Q: What does r2SCAN give for L12-ordered Fe$_{3}$Pt (-1% biaxial strain parallel to (001))?
A: The atomic volume is 13 Å³ per atom.
When unstrained Fe3Pt (Pm-3m) is measured, the volume is 14.49 Å³/atom (diffraction).